Calculated properties

We ran rev-vdW-DF2 on NbSeS (P3m1) (3 + 3 superlattice) and found that its atomic volume is 20.8 Å3/atom.
We ran DFT (PBEsol) on MnP-type NiSi (Pnma) and found that its atomic volume is 11.8 Å3/atom. In experiments on NiSi (Pnma), the volume is 12.15 Å³/atom (diffraction).
We ran HSE06 hybrid DFT on AlGaSSe2 (Pmm2) (2 + 2 superlattice) and found that its E$_{onset}$ (α = 10 μm⁻¹) is 4.505 eV, its reflectance R at λ = 589 nm is 15.18 %, its refractive index at 589 nm is 2.277, its k at 589 nm is 0.000, its refractive index at 193 nm is 2.736 and its k at 193 nm is 1.513.
When KNaCu$_2$TeSe (P3m1) (1:1 superlattice) is calculated with DFT (PBEsol), the atomic volume is 23.7 Å3/atom.
We ran HSE06+D3 on a sheet of Te2Se (two layers, parallel, Te over Se) and found that its computed minimum direct band gap is 0.892 eV and its interlayer binding energy of the bilayer is 0.161 J/m2.
When ordered PdAl$_{0.5}$Ga$_{0.5}$ (P4/mmm) (1:1 superlattice) is calculated with r2SCAN meta-GGA, the atomic volume is 14.3 Å3/atom.
When Hf6Ge2N (P-31m) is calculated with HSE06 hybrid DFT, the ΔE$_f$ is -0.46 eV/atom.
We ran r2SCAN meta-GGA on AlNbO4 (Fd-3m) and found that its direction-averaged hole mass m$_h$ (harmonic mean) is 1.727 mₑ.
When BaSr$_3$In$_4$P$_4$ (I4mm) is calculated with DFT-LDA, the density of electronic states g(E) within roughly 0.4 eV on either side of the Fermi level is 0.287 states/eV per atom.
When GaAlNi4Si2Ge4 (P1, No. 1) (1 + 1 superlattice) is calculated with r2SCAN meta-GGA, the density ρ is 6.754 g/cc, the mean nearest-neighbour (NN) spacing is 2.416 angstrom, the a-axis length is 5.604 angstrom, the cell length b is 5.610 angstrom, the lattice parameter c is 5.998 angstrom and the average distance from Al to its 10 nearest neighbors is 2.646 angstrom.
When Co$_2$ZrSiGe (Cmme) (2:2 superlattice) is calculated with r2SCAN meta-GGA, the density of electronic states g(E) within roughly 0.4 eV on either side of the Fermi level is 0.564 states/eV per atom.
We ran r2SCAN meta-GGA on La$_2$AgAuO$_4$ (P2) (2:2 superlattice) and found that its atomic volume is 18.2 Å3/atom.
When Ti$_2$ZnCdMg$_4$ (P4/mmm) (1:1 superlattice) is calculated with PBEsol+DMFT (remark: not the ground state), the largest long-lived d-shell local moment in the paramagnetic state is 1.150 μB, the maximum instantaneous local moment of a d shell is 2.115 μB and the m*/m$_{band}$ is 1.935.
When CsRbMg$_2$Sb$_2$ (P4mm) is calculated with r2SCAN meta-GGA, the a-axis length is 4.916 angstrom, the lattice parameter c is 8.846 angstrom, the density ρ is 3.966 g/cc, the mean nearest-neighbour (NN) spacing is 3.218 angstrom and the average distance from Mg to its 4 nearest neighbors is 2.935 angstrom.
We ran PET-OMat-S (machine-learned potential) on Rh5Pb (Cmmm) and found that its Voigt–Reuss–Hill shear modulus is 75.67 GPa, its aggregate Young's modulus Y (VRH) is 200.7 GPa, its maximum zone-centre vibrational frequency of the computational cell is 191.8 cm^-1, its ν$_{VRH}$ is 0.326, its polycrystalline longitudinal elastic wave velocity v$_l$ is 4.779 km s⁻¹ and its polycrystalline transverse sound velocity is 2.426 km s⁻¹.
When Ca$_6$Mg$_2$CN (P4/mmm) (2:2 superlattice) is calculated with DFT (PBEsol), the density of electronic states g(E) within roughly 0.4 eV on either side of the Fermi level is 0.842 states/eV per atom.
When LaAg2Pb2 (I4/mmm) is calculated with r2SCAN meta-GGA, the density of electronic states g(E) within roughly 0.4 eV on either side of the Fermi level is 0.317 states/eV per atom.
We ran HSE06+D3 on SiGeS$_2$Se$_2$ (C2/m) (1:1 superlattice) and found that its atomic volume is 28.9 Å3/atom.
When CaBi2O4 (C2/m) is calculated with DFT (PBEsol), the E$_{onset}$ (α = 10 μm⁻¹) is 3.338 eV, the reflectance R at λ = 589 nm is 19.45 %, the refractive index at 589 nm is 2.578, the k at 589 nm is 0.008, the refractive index at 193 nm is 2.272 and the k at 193 nm is 1.654.
We ran HSE06 hybrid DFT on Ag2ScAlO4 (P2/m) (3 + 3 superlattice) and found that its density ρ is 5.891 g/cc, its mean nearest-neighbour (NN) spacing is 2.003 angstrom, its a-axis length is 5.254 angstrom, its cell length b is 9.210 angstrom, its lattice parameter c is 6.388 angstrom and its angle β between the conventional lattice vectors a and c is 105.9 °.
We ran HSE06 hybrid DFT on chalcopyrite MgGeSb$_2$ and found that its density ρ is 4.515 g/cc, its mean nearest-neighbour (NN) spacing is 2.692 angstrom, its a-axis length is 6.418 angstrom, its lattice parameter c is 12.16 angstrom and its average distance from Sb to its 4 nearest neighbors is 2.733 angstrom.
When ZrTaV$_4$ (Pmma) (2:2 superlattice) is calculated with HSE06 hybrid DFT, the computed E$_{gap}$ is 0.00 eV.
We ran PET-MAD-S 1.6 (machine-learned potential) on CsRbCu$_2$SSe (Cm) (2:2 superlattice) and found that its ΔE$_f$ is -0.88 eV/atom.
We ran r2SCAN meta-GGA on MnIrPt$_2$ (P4/mmm) (remark: not the ground state) and found that its net spin moment is 0.99 Bohr magnetons per atom.